Computed values

Crystal  Symmetry  Method  Result  expt.
VNiK2S4  Fddd, no. 70  r2SCAN+rVV10  magnetic moment 0.00 μB per atom  -
Tl3Fr2F5  C2/m, no. 12  DFT-r2SCAN  volume 24.8 Å³ per atom  -
CuC2O4·3H2O  Pcca, no. 54  r2SCAN+U+rVV10  volume 9.5 Å³ per atom  volume = 10.57 Å³/atom (294 K, diffraction)
Y3InGe2  Pnma  DFT-r2SCAN  electrons per atom (filled shells, Y 4d) 2.1; band centre from the Fermi level (filled shells, Y 4d) -1.89 eV; electrons per atom (filled shells, In 5s) 1.0; band centre from the Fermi level (filled shells, In 5s) -6.54 eV; electrons per atom (filled shells, In 5p) 2.2; band centre from the Fermi level (filled shells, In 5p) -3.23 eV  -
Ti12PdZn3  P4/mmm  DFT-r2SCAN  nearest neighbours (Ti–Pd) 2.83 Å; nearest neighbours (Ti–Ti) 2.83 Å; nearest neighbours (Ti–Zn) 2.83 Å  -
AuBa3  Cmcm, no. 63  r2SCAN+rVV10  states at Fermi level with spin-orbit coupling 0.89 per eV per atom  -
Ni12MgB5  Immm, no. 71  DFT-r2SCAN  electrons per atom (filled shells, Ni 3d) 8.8; band centre from the Fermi level (filled shells, Ni 3d) -2.23 eV; electrons per atom (filled shells, B 2p) 2.7; band centre from the Fermi level (filled shells, B 2p) -5.36 eV  -
Zn3La4  R-3m, no. 166  DFT-r2SCAN  permittivity at 633 nm (ε1) -4.2; permittivity at 633 nm (ε2) 19  -